tetragonal Tl2MnSnTe4 (I-42m); MN15-L; magnetic moment per atom 0.00 μB/atom
tetragonal FeNi4 (I4/m); LDA; magnetic moment per atom 0.97 μB/atom [experiment: Fe0.2Ni0.8 (alloy, Fm-3m): saturation moment per atom 1.06 μB (magnetization below 5 K)]